First-principles data

orthorhombic FeK2O3 (space group Pbcn)
functional: r2SCAN+U
formation energy: -1.6 eV per atom

(150) monoclinic Mg10N surface (space group C2/m)
functional: r2SCAN meta-GGA
work function φ: 3.6 eV

trigonal AlAcLi2S4 (space group P3121)
functional: r2SCAN meta-GGA
formation energy: -1.8 eV per atom

hexagonal GaZnLiCs3Sb3 (space group P-6)
functional: HSE06+D3
formation energy: -0.5 eV per atom

orthorhombic YB2C2 (space group Pbam)
functional: r2SCAN meta-GGA
atomic volume: 11 Å^3/atom

CsAu3S2 (space group P-3m1), temperature: 300
functional: Boltzmann equation in PET-MAD, on a structure that the potential relaxed and DFT didn't
mean phonon thermal conductivity κ_ph at room temperature from the Peierls-Boltzmann equation with a learned interatomic potential: 0.39 W/m·K
lattice contribution to the thermal conductivity at room temperature, maximum over all directions (Boltzmann transport, machine-learnt potential): 0.48 W/m·K
smallest eigenvalue of κ_lat (ML potential, phonon BTE, T = 300 K): 0.22 W/m·K
max-to-min anisotropy ratio of the phonon thermal conductivity at room temperature from BTE calculations with a machine-learned force field: 2.21
isotropic average of κ_l at room temperature in the absence of isotopic disorder (MLFF-based Boltzmann transport calculation): 0.39 W/m·K
MLIP-BTE average phonon linewidth normalized by frequency at room temperature: 5.74 %

Pb2OF2 (space group P42/nmc)
functional: the Bethe-Salpeter equation (on r2SCAN's bands)
BSE binding energy of the lowest singlet exciton: 0.478 eV
first bright exciton energy above S_1: 0.000 meV
energy spacing from the lowest singlet exciton (S_1) to the first nondark one: 0.000 meV
total oscillator strength per unit volume of the lowest-energy bright exciton: 2.25 per nm³
first bright exciton's oscillator strength in its most strongly absorbed polarisation: 3.4 per nm³

(0001) rhombohedral BiGeSe3 surface (space group R-3)
functional: r2SCAN+rVV10
ionisation energy: 5.7 eV

hexagonal TaLaSi2N4S (space group P-6c2)
functional: r2SCAN meta-GGA
net magnetization: 0.0 μ_B/atom

monoclinic TaLaCa2O6 (space group P21), temperature: 300
functional: HSE06 hybrid DFT
lattice part of the thermal conductivity parallel to c at room temperature (Boltzmann transport theory, HSE06 hybrid DFT): 1.82 W/m·K

orthorhombic Ga2CoMn (space group Pnma)
functional: r2SCAN meta-GGA
incompressibility: 116 GPa

rhombohedral ordered Cs0.5Rb1.5SeHI (space group R-3m)
functional: HSE06 hybrid DFT
computed minimum direct band gap: 4.08 eV
computed band gap with SOC: 3.92 eV

(01-12) rhombohedral Sc3ON surface (space group R-3)
functional: r2SCAN meta-GGA
surface energy: 1.4 J/m2

Pd5Au2O8 (space group P41212), (101) surface
functional: GGA-PBEsol
surface energy: 1.1 J/m2

monoclinic ordered Ga1.5Al0.5O3 (space group Cm)
functional: HSE06 hybrid DFT
computed band gap: 4.6 eV
experimental value: Ga1.5Al0.5O3 (alloy, monoclinic beta, C2/m): band gap 5.15 eV (film, XPS energy loss onset)

orthorhombic BiSrO2Br (space group Pnma)
functional: HSE06+D3
computed band gap: 4.4 eV